DFT results

Q: What does hybrid DFT (HSE06) give for tetragonal Ba-Au-Ag-Ga compound BaAu2AgGa(100) surface (I-4m2) (d_slab = 8.9 Å) (remark: doubtful)?
A: The electronic density of states near the Fermi level (within about 0.2 eV) is 0.363 states/eV per atom.

Q: What does DFT-PBEsol give for tetragonal La-Ag-Cu compound La5Ag4Cu (P4/mmm)?
A: The electronic density of states near the Fermi level (within about 0.2 eV) is 1.087 states/eV per atom.

Task: estimate the DFT (r2SCAN) result for hexagonal Y-Pd-In-Al compound Y3PdIn2Al3(10-10) surface (P-62m) (d_slab = 6.2 Å).
Answer: electronic density of states near the Fermi level (within about 0.2 eV) 0.878 states/eV per atom

Task: estimate the hybrid DFT (HSE06) result for a (101) film of Ti2WSi2 (about 11 Å thick (on the ordered crystal's own axes), with Hf for the outermost Ti).
Answer: electronic density of states near the Fermi level (within about 0.2 eV) 0.325 states/eV per atom

Q: What does DFT (r2SCAN) give for monoclinic tantalum niobium germanide TaNbGe4(110) surface (C2/m) (d_slab = 9.4 Å)?
A: The electronic density of states near the Fermi level (within about 0.2 eV) is 0.508 states/eV per atom.

Q: What does DFT (r2SCAN) give for the (110) surface of Ti2TaRh3 (P4/mmm) (4.1 Å film)?
A: The electronic density of states near the Fermi level (within about 0.2 eV) is 0.988 states/eV per atom.

Q: What does r2SCAN+SOC give for monoclinic Pt-Pd-Au compound PtPd6Au2(100) surface (C2/m) (d_slab = 8.3 Å)?
A: The electronic density of states near the Fermi level (within about 0.2 eV) is 1.503 states/eV per atom.

Task: estimate the DFT (LDA) result for a (100) thin film of Sr-In-Bi compound SrIn2Bi (~10 Å thick, indexed on the ordered crystal's axes) (remark: doubtful).
Answer: electronic density of states near the Fermi level (within about 0.2 eV) 0.495 states/eV per atom

Q: What does hybrid DFT (HSE06) give for Heusler NbCo2Al (Fm-3m)?
A: The electronic density of states near the Fermi level (within about 0.2 eV) is 0.177 states/eV per atom, the spin polarisation near the Fermi level is 59.46 % and the maximum site-projected spin moment is 1.383 μ_B.
As measured, it has an ordered moment of 0.67 μB (for Co).

Task: estimate the DFT (r2SCAN) result for triclinic Fe-Co-Ni compound FeCo4Ni7(001) surface (P-1) (d_slab = 18.0 Å).
Answer: electronic density of states near the Fermi level (within about 0.2 eV) 0.822 states/eV per atom, spin polarisation near the Fermi level -68.44 % and maximum site-projected spin moment 3.080 μ_B

Q: What does r2SCAN+rVV10+SOC give for hexagonal Ba-Y-Ru compound BaY3Ru (P63/mmc)?
A: The electronic density of states near the Fermi level (within about 0.2 eV) is 0.962 states/eV per atom.

Task: estimate the hybrid DFT (HSE06) result for HoMn2Si2 (I4/mmm).
Answer: electronic density of states near the Fermi level (within about 0.2 eV) 0.449 states/eV per atom, spin polarisation near the Fermi level -20.92 % and maximum site-projected spin moment 3.938 μ_B

Q: What does DFT (r2SCAN) give for trigonal Pd-Au-Sn compound PdAu3Sn6(11-20) surface (P3m1) (d_slab = 9.0 Å) (remark: doubtful)?
A: The electronic density of states near the Fermi level (within about 0.2 eV) is 0.333 states/eV per atom.

Task: estimate the mTASK result for monoclinic magnesium palladium arsenide Mg2Pd3As2(010) surface (C2/m) (d_slab = 9.2 Å).
Answer: electronic density of states near the Fermi level (within about 0.2 eV) 0.385 states/eV per atom

Task: estimate the rMS-RPBEl result for rhombohedral Au-In-Sn compound AuInSn2(11-20) surface (R3m) (d_slab = 6.5 Å) (remark: doubtful).
Answer: electronic density of states near the Fermi level (within about 0.2 eV) 0.250 states/eV per atom

Q: What does hybrid DFT (HSE06) give for hexagonal yttrium aluminum antimonide Y6AlSb2(10-10) surface (P-62m) (d_slab = 14.1 Å)?
A: The electronic density of states near the Fermi level (within about 0.2 eV) is 0.732 states/eV per atom.